AuAgCu₂In [R3m, rhombohedral] / GGA-PBEsol / cell volume per atom: 16.0 Å^3/atom
Ba₂ZnWO₆ (barium zinc tungstate) [Fm-3m, cubic] / GGA-PBEsol / cell volume per atom: 13.2 Å^3/atom; vs experiment: volume 13.37 Å³/atom (diffraction)
Co₃AgCu₂ [P3m1, trigonal] / GGA-PBEsol / cell volume per atom: 11.9 Å^3/atom
TiSn [I4/mmm, tetragonal] / PET-MAD-S 1.6 (machine-learned potential) / cell volume per atom: 21.8 Å^3/atom
CaNiSi₂ [P6₃/mmc, hexagonal], +2% uniaxial strain along [0001] / r2SCAN+rVV10 / cell volume per atom: 17.3 Å^3/atom
Y₄N₂STe₂ [C2/m, monoclinic], -0.8% uniaxial strain along [001] / HSE / cell volume per atom: 24.0 Å^3/atom
BaPbTi₂O₆ [Pmm2, orthorhombic] / HSE / cell volume per atom: 12.7 Å^3/atom
BaCa3Ge4O12 [Pm], -1.2% biaxial strain in the (100) plane / PET-OMat-S (machine-learned potential) / cell volume per atom: 11.1 Å^3/atom
Ca₄Ir₂PdPtN₄ [Fmmm, orthorhombic] / GGA-PBEsol / cell volume per atom: 16.4 Å^3/atom
Zn₃STe₂ [P1, triclinic] / PET-OMat-S (machine-learned potential) / cell volume per atom: 23.7 Å^3/atom
C6H16ClIN2Zn [C2/c] / rVV10 / cell volume per atom: 10.5 Å^3/atom; vs experiment: volume 10.90 Å³/atom (100 K, diffraction)
CdGeN2 [R-3m] / PET-OMat-S (machine-learned potential) / cell volume per atom: 16.9 Å^3/atom
K4CdZnSn2 [Cm] / PET-OMAD-S (machine-learned potential) / cell volume per atom: 35.4 Å^3/atom
KSmTe₂ [R-3m, rhombohedral] / GGA-PBEsol / cell volume per atom: 36.1 Å^3/atom
SnPo [F-43m, cubic] / SCAN+rVV10 / cell volume per atom: 45.5 Å^3/atom
Mg₂AlSbN₄ [Pmn2₁, orthorhombic], -1.5% uniaxial strain along [001] / HSE / cell volume per atom: 12.4 Å^3/atom